zinc-blende GaP (F-43m)
functional: LDA
modulus of elasticity in shear (isotropic): 56.0 GPa
isotropic Young's modulus: 139 GPa
isotropic Poisson ratio ν: 0.242
elastic stiffness coefficient c11: 142 GPa
elastic stiffness coefficient c12: 63.9 GPa
elastic stiffness coefficient c13: 63.9 GPa
expt.: shear modulus 56.5 GPa, Young's modulus 140 GPa, Poisson's ratio 0.305 (298 K), C11 141.2 GPa (zincblende, single crystal, 300 K, n-type, 1-8e16 cm-3), C12 62.03 GPa (zinc blende, 300 K)

cubic rubidium borohydride (F4̄3m)
functional: revPBE
modulus of elasticity in shear (isotropic): 5.60 GPa
isotropic Young's modulus: 13.9 GPa
isotropic Poisson ratio ν: 0.240
elastic stiffness coefficient c11: 17.7 GPa
elastic stiffness coefficient c12: 4.5 GPa
elastic stiffness coefficient c13: 4.5 GPa

InTi₂C MAX phase
functional: r²SCAN
modulus of elasticity in shear (isotropic): 106 GPa
isotropic Young's modulus: 254 GPa
isotropic Poisson ratio ν: 0.194
elastic stiffness coefficient c11: 306 GPa
elastic stiffness coefficient c12: 70.8 GPa
elastic stiffness coefficient c13: 57.5 GPa

wulfenite (PbMoO4) (I41/a)
functional: PBE0
modulus of elasticity in shear (isotropic): 23.8 GPa
isotropic Young's modulus: 64.3 GPa
isotropic Poisson ratio ν: 0.349
elastic stiffness coefficient c11: 105 GPa
elastic stiffness coefficient c12: 66.3 GPa
elastic stiffness coefficient c13: 51.6 GPa
expt.: shear modulus 25.05 GPa (298 K, Hill average from single-crystal elastic constants, ultrasonic pulse), Young's modulus 66 GPa, Poisson's ratio 0.348 (298 K, Hill average from single-crystal elastic constants, ultrasonic pulse), C11 109 GPa (ultrasound velocities), C12 68 GPa (ultrasound velocities), C13 52.8 GPa (single crystal)

CuInTe₂ (copper indium telluride) (I4̄2d)
functional: LAK
modulus of elasticity in shear (isotropic): 21.2 GPa
isotropic Young's modulus: 54.7 GPa
isotropic Poisson ratio ν: 0.289
elastic stiffness coefficient c11: 60.0 GPa
elastic stiffness coefficient c12: 34.0 GPa
elastic stiffness coefficient c13: 34.3 GPa
expt.: Young's modulus 64 GPa (chalcopyrite, ultrasound), Poisson's ratio 0.313

W (tungsten) (Im3̄m)
functional: BEEF-vdW
modulus of elasticity in shear (isotropic): 153 GPa
isotropic Young's modulus: 394 GPa
isotropic Poisson ratio ν: 0.285
elastic stiffness coefficient c11: 518 GPa
elastic stiffness coefficient c12: 198 GPa
elastic stiffness coefficient c13: 198 GPa
expt.: shear modulus 150 GPa (approximate), Young's modulus 387 GPa (bcc alpha-W, surface Brillouin spectroscopy), Poisson's ratio 0.29 (bcc), C11 522.7 GPa (bcc, 298 K), C12 203 GPa (bcc, single crystal)

D03 GaFe₃ (Fm3̄m)
functional: AM05
modulus of elasticity in shear (isotropic): 81.3 GPa
isotropic Young's modulus: 216 GPa
isotropic Poisson ratio ν: 0.327
elastic stiffness coefficient c11: 246 GPa
elastic stiffness coefficient c12: 188 GPa
elastic stiffness coefficient c13: 188 GPa

K₂Mg(CO₃)₂ (potassium magnesium carbonate) (R3̄m)
functional: LAK
modulus of elasticity in shear (isotropic): 29.8 GPa
isotropic Young's modulus: 78.7 GPa
isotropic Poisson ratio ν: 0.321
elastic stiffness coefficient c11: 193 GPa
elastic stiffness coefficient c12: 62.0 GPa
elastic stiffness coefficient c13: 39.1 GPa

CaPtO3 (Cmcm)
functional: vdW-DF2
modulus of elasticity in shear (isotropic): 64.2 GPa
isotropic Young's modulus: 166 GPa
isotropic Poisson ratio ν: 0.295
elastic stiffness coefficient c11: 292 GPa
elastic stiffness coefficient c12: 78.5 GPa
elastic stiffness coefficient c13: 51.3 GPa

spinel MnFe2O4 (Fd-3m)
functional: B3LYP
modulus of elasticity in shear (isotropic): 67.8 GPa
isotropic Young's modulus: 179 GPa
isotropic Poisson ratio ν: 0.318
elastic stiffness coefficient c11: 224 GPa
elastic stiffness coefficient c12: 134 GPa
elastic stiffness coefficient c13: 134 GPa

layered LiCoO2 (R-3m)
functional: optB88-vdW
modulus of elasticity in shear (isotropic): 90.7 GPa
isotropic Young's modulus: 227 GPa
isotropic Poisson ratio ν: 0.253
elastic stiffness coefficient c11: 359 GPa
elastic stiffness coefficient c12: 104 GPa
elastic stiffness coefficient c13: 68.4 GPa
expt.: shear modulus 80 GPa (pulse-echo ultrasound), Young's modulus 198 GPa (pulse-echo ultrasound), Poisson's ratio 0.24 (pulse-echo ultrasound)

half-Heusler CoHfSb (F4̄3m)
functional: r²SCAN0
modulus of elasticity in shear (isotropic): 102 GPa
isotropic Young's modulus: 253 GPa
isotropic Poisson ratio ν: 0.246
elastic stiffness coefficient c11: 331 GPa
elastic stiffness coefficient c12: 83.3 GPa
elastic stiffness coefficient c13: 83.3 GPa
expt.: Young's modulus 192 GPa (half-Heusler, polycrystal, spark plasma sintered, PEM)